Volume: calculated and measured

bcc Mo. Calculations give 15.68 Å³/atom with r²SCAN, 15.54 Å³/atom with SCAN, 15.08 Å³/atom with LDA, 15.43 Å³/atom with HSE, 15.34 Å³/atom with GGA-PBEsol, 15.65 Å³/atom with MACE-MPA-0 (machine-learned potential), 15.79 Å³/atom with GGA-PBE and 16.17 Å³/atom with rVV10. In the lab it is 15.59 Å³/atom (diffraction).

BaB2Se6 (Cmce). Calculations give 25.68 Å³/atom with r²SCAN, 24.8 Å³/atom with r2SCAN+rVV10, 26.4 Å³/atom with GGA-PBE, 24.56 Å³/atom with HSEsol and 23.64 Å³/atom with HSE06+D3. In the lab it is 24.85 Å³/atom (diffraction).

Li2Ba3V2O7Cl4 (C2/m). Calculations give 18.62 Å³/atom with r²SCAN. Measurements give 18.55 Å³/atom (293 K, diffraction).

Sr11Ge4N6 (P4/nbm). Calculations give 23.64 Å³/atom with r²SCAN. In the lab it is 23.56 Å³/atom (173 K, diffraction).

SmI3·9H2O (Pmmn). Calculations give 12.76 Å³/atom with HSE06+D3. Measurements give 13.13 Å³/atom (diffraction).

YGa2 (P6/mmm). Calculations give 20.82 Å³/atom with r²SCAN, 21.16 Å³/atom with GGA-PBE, 20.57 Å³/atom with r2SCAN+D4, 20.99 Å³/atom with HSE, 20.91 Å³/atom with PBE0, 20.21 Å³/atom with GGA-PBEsol, 21.53 Å³/atom with LAK and 21.69 Å³/atom with B3LYP. Measurements give 21.10 Å³/atom (diffraction) and 21.05 Å³/atom (diffraction).

RbLiF2 (C2/c). Calculations give 15.56 Å³/atom with PET-MAD-S 1.6 (machine-learned potential), 15.31 Å³/atom with r2SCAN0, 15.56 Å³/atom with r²SCAN, 16.49 Å³/atom with PET-OMat-S (machine-learned potential), 16.94 Å³/atom with MACE-MPA-0 (machine-learned potential), 16.59 Å³/atom with GGA-PBE, 15.53 Å³/atom with GGA-PBEsol and 16.68 Å³/atom with SevenNet-l3i5 (machine-learned potential). Experiment gives 15.92 Å³/atom (diffraction).

L12 LaSn3 (Pm-3m). Calculations give 25.78 Å³/atom with PBEsol+D3, 27.63 Å³/atom with r²SCAN, 27.9 Å³/atom with PBE+SOC, 27.9 Å³/atom with GGA-PBE, 27.46 Å³/atom with HSE, 26.52 Å³/atom with PBEsol+U, 28.98 Å³/atom with rev-vdW-DF2 and 27.36 Å³/atom with HISS. Experiment gives 27.17 Å³/atom (diffraction) and 27.34 Å³/atom (diffraction).

BaYFe2O5 (P4/mmm). Calculations give 13.49 Å³/atom with SevenNet-0 (machine-learned potential), 11.96 Å³/atom with GGA-PBEsol, 12.82 Å³/atom with r2SCAN+U and 12.87 Å³/atom with GGA-PBE. Measurements give 12.95 Å³/atom (diffraction).

Ba2EuCl7 (P21/c). Calculations give 27.89 Å³/atom with r2SCAN+rVV10. In the lab it is 28.01 Å³/atom (293 K, diffraction).

Ba5In4Te4S7 (Imm2). Calculations give 32.78 Å³/atom with GGA-PBE, 30.89 Å³/atom with HSEsol, 30.76 Å³/atom with GGA-PBEsol, 32.35 Å³/atom with r²SCAN, 29.69 Å³/atom with LDA, 30.91 Å³/atom with vdW-DF-cx, 34.64 Å³/atom with RPBE and 32.19 Å³/atom with PBE0. In the lab it is 31.43 Å³/atom (293 K, diffraction).

paracostibite CoSbS. Calculations give 16.8 Å³/atom with PET-MAD-S 1.6 (machine-learned potential), 16.61 Å³/atom with r2SCAN+rVV10, 16.8 Å³/atom with r²SCAN and 16.24 Å³/atom with GGA-PBEsol. Measurements give 16.90 Å³/atom (diffraction).

Tl2Hg3S4 (C2/c). Calculations give 26.27 Å³/atom with rev-vdW-DF2, 26.87 Å³/atom with r²SCAN, 25.9 Å³/atom with vdW-DF3-opt2, 23.63 Å³/atom with LDA, 25.15 Å³/atom with GGA-PBEsol, 28.43 Å³/atom with PBE0, 25.08 Å³/atom with vdW-DF-cx and 28.69 Å³/atom with HSE. In the lab it is 25.07 Å³/atom (293 K, diffraction).

In(NH3)3Cl3 (P-1). Calculations give 11.59 Å³/atom with r2SCAN+rVV10. Experiment gives 12.14 Å³/atom (293 K, diffraction).

Pb2Te3O8 (Cmcm). Calculations give 17.03 Å³/atom with r²SCAN. In the lab it is 16.76 Å³/atom (293 K, diffraction).

Gd2Mn3Cu9P7 (P-6). Calculations give 14.23 Å³/atom with r²SCAN. In the lab it is 14.43 Å³/atom (173 K, diffraction).